Crystal, Symmetry, Case, Theory, Result, experimental value
NaLaBe4N4, "I422, tetragonal", -, r²SCAN, shear modulus 65.1 GPa; Young's modulus 166 GPa, -
Li2Mn3F12, "C2, monoclinic", -, PBE, largest atomic moment 3.78 μB; magnetisation 0.66 T; lead of parallel spins over the best other order 9 meV per magnetic atom, -
Sc5Mg3Pt2Cd2, F-43m, -, r²SCAN, net magnetic moment 0.00 μB/atom, -
MgPtTe2Br2, P-3m1, -, r²SCAN+rVV10, formation energy -1.04 eV/atom, -
BaHgBi, "P6_3/mmc, hexagonal", -, r²SCAN, formation energy -0.72 eV/atom, -
Cr3AlB4, Pmmm, -, PBE, formation energy -0.45 eV/atom, -
Sc2CuSi3, P6/mmm, -, r²SCAN, formation energy -0.63 eV/atom, -
KPb2O4, "P2/m, monoclinic", -, r²SCAN, net magnetic moment 0.00 μB/atom, -
RbNa(N3)2, "I4/mcm, tetragonal", -, r²SCAN, formation energy -0.12 eV/atom, -
perovskite YGaO3, "Pnma, orthorhombic", no spin, r²SCAN, calculated least direct gap 4.81 eV, -
FeRh2O6, "P4_2/mnm, tetragonal", -, r²SCAN+U, density 6.36 g/cm³; energy above competing phases 50 meV/atom; states at Fermi level 0.21 per eV per atom, -
Ba3Nb2O8, "C2/c, monoclinic", -, HSE06, net magnetic moment 0.00 μB/atom, -
Nd3Pd3Bi4, P-4m2, -, r²SCAN, bulk modulus 72 GPa, -
LuAgF4, "Cm, monoclinic", -, HSE06, calculated least direct gap 4.59 eV; density 7.76 g/cm³; energy above competing phases 14 meV/atom, -
PbF2, I4/mmm, -, r²SCANh, net magnetic moment 0.00 μB/atom, -
Sr2CaMoO6, P21/c, -, derived from the RPA on formation and cohesion (on PBEsol's orbitals), formation energy per O atom by the RPA -4.72 eV, -
CsNbF6, Fm-3m, -, GW (G0W0 from r²SCAN), calculated band gap 10.73 eV, -
YAlO3, Pnma, -, r²SCAN, volume 10.2 Å³/atom, YAlO3 (P63/mmc): volume 12.34 Å³/atom (diffraction)
Mn2VO4, "Cmc2_1, orthorhombic", -, r²SCAN, volume 10.0 Å³/atom, -
PbTa2O6, P63/mcm, -, r²SCAN, net magnetic moment 0.00 μB/atom, -
CdZnV4O8, "I-4, tetragonal", -, r²SCAN+U, volume 11.2 Å³/atom, -
Sc2Hf2Ru7As6, "Fmmm, orthorhombic", -, r²SCAN, formation energy -0.79 eV/atom, -
MgAs4, "P4_12_12, tetragonal", -, r²SCAN+rVV10, volume 23.1 Å³/atom, volume 22.91 Å³/atom (diffraction)
BeAlAsTe, Pmn21, -, r²SCAN+rVV10, formation energy -0.51 eV/atom, -